First-principles data

Task: estimate the HSE06 result for Zn3Rh2PtZr3 (P-62m, #189) (using the Zr3PtNi2Zn3 cell parameters).
Answer: theoretical band gap 0.00 eV

Task: estimate the HSE06 result for AlIn4P4Sb (Imm2, #44).
Answer: theoretical band gap 1.00 eV

Q: What does HISS+SOC give for SnGe2S5Te (P1, #1)?
A: The theoretical band gap is 1.02 eV.

Q: What does r2SCAN+SOC give for BiCu2Ag (Pmmn, #59)?
A: The theoretical band gap is 0.00 eV.

Q: What does r2SCAN give for InAlHg4Sr2Si2 (C2, #5)?
A: The theoretical band gap is 0.00 eV.

Experimentally, Al0.5In0.5N (alloy, wurtzite, P63mc) has an optical gap of 2.56 eV (film, sputtered on sapphire, degenerate n-type 10^20-10^21 cm-3, Burstein-Moss shifted).
Task: estimate the HSE06 result for AlInN2 (Cm, #8).
Answer: theoretical band gap 2.34 eV

Q: What does PBEsol give for Al2InN3 (I-4m2, #119)?
A: The theoretical band gap is 1.72 eV.

Q: What does r2SCAN give for TaHfN (P3m1, #156)?
A: The theoretical band gap is 0.00 eV.

Task: estimate the HSEsol result for InPd2 (P-1, #2).
Answer: theoretical band gap 0.00 eV

Task: estimate the MN12-SX result for Ga2Y2ScN5 (R3m, #160).
Answer: theoretical band gap 2.39 eV

Task: estimate the HSE06 result for Sr3CaSn2O8 (Pm).
Answer: theoretical band gap 4.26 eV

Task: estimate the sX-LDA result for CdZn3S3Se (R3m).
Answer: theoretical band gap 2.17 eV

Q: What does HSE06 give for Zn6CdZr2 (P6/mmm, #191)?
A: The theoretical band gap is 0.00 eV.

Task: estimate the LDA result for CaBrF (F-43m).
Answer: theoretical band gap 5.34 eV

Task: estimate the r2SCAN+rVV10 result for AuCo3FeTi (R3m, #160) (remark: doubtful).
Answer: theoretical band gap 0.00 eV

Q: What does HSE06 give for ZnPtSr (P4/nmm, #129)?
A: The theoretical band gap is 0.00 eV.

Task: estimate the PBEsol+DMFT result for GaMnInF6 (P312, #149) ((0001)-plane biaxial strain: +1.5%).
Answer: theoretical band gap 4.10 eV

Measurements on Al0.75Ga0.25N (alloy, wurtzite, P63mc) find a band gap of 5.25 eV (film, 300 K, deep-UV photoluminescence).
Task: estimate the PBEsol result for Al3GaN4 (P-4m2).
Answer: theoretical band gap 3.13 eV

Task: estimate the LDA result for Ga5N2AsSb2 (R3m, #160).
Answer: theoretical band gap 0.00 eV

Experimentally, Bi2Te2Se (R-3m) has a band gap of 0.29 eV (maximum of Bi2Te3-Bi2Se3 alloy series, near this composition).
Q: What does HSE06+D3(BJ) give for Bi2Te2Se (Cm)?
A: The theoretical band gap is 0.62 eV.

Q: What does WC give for CaGe4O9 (C2, #5) ((010) biaxial strain, ε_∥ = +1%, ε_⊥ = 0)?
A: The theoretical band gap is 3.12 eV.

Q: What does HSE06@PBE give for Zn2CaP2 (P-3m1, #164) ((0001)-plane biaxial strain: +1.5%)?
A: The theoretical band gap is 1.46 eV.

Q: What does DD-RSH-CAM give for SnPb3S4 (Amm2, #38) ((001)-plane biaxial strain: +1.6%)?
A: The theoretical band gap is 1.53 eV.

As measured, unstrained BN (zincblende, F-43m) has a band gap of 6.4 eV (300 K, indirect).
Q: What does HSE06 give for c-BN (under uniaxial strain of +1.2% in the [001] direction)?
A: The theoretical band gap is 5.66 eV.

Task: estimate the HSE06 result for Ca4PSbBr2 (P2/m, #10).
Answer: theoretical band gap 1.66 eV

Q: What does r2SCAN give for AlGa2InSb4 (Amm2, #38) ((100) biaxial strain, ε_∥ = -3%, ε_⊥ = 0)?
A: The theoretical band gap is 0.53 eV.

Task: estimate the HSE12 result for AuPSeS (P1, #1).
Answer: theoretical band gap 0.67 eV

Task: estimate the rSCAN result for K5RbP2 (P3m1, #156) ((0001)-plane biaxial strain: +1.5%).
Answer: theoretical band gap 0.38 eV

Measurements on HfSiO4 (amorphous) find a band gap of 6.0 eV.
Task: estimate the HSE06 result for HfSiO4 (P6_3mc, #186).
Answer: theoretical band gap 6.36 eV

Q: What does r2SCAN0 give for MgLi2SiTe4 (I-42m) (+1% uniaxial strain along [100])?
A: The theoretical band gap is 3.10 eV.

Q: What does HSE06 give for TiHf3CN3 (Pmm2, #25)?
A: The theoretical band gap is 0.00 eV.

Q: What does HSE06 give for ScV2CrN (P4/mmm, #123)?
A: The theoretical band gap is 0.00 eV.